Calculated properties

At the DFT (r2SCAN) level, aluminum tantalum oxide (AlTaO₄) (P3₁21) shows a volume of 19 Å³ per atom. As measured, AlTaO4 (C2/m) has a volume of 11.73 Å³/atom (diffraction). At the DFT (r2SCAN) level, sodium copper oxide (Na₃Cu₄O₈) (P-1) shows a formation energy of -1.0 eV per atom.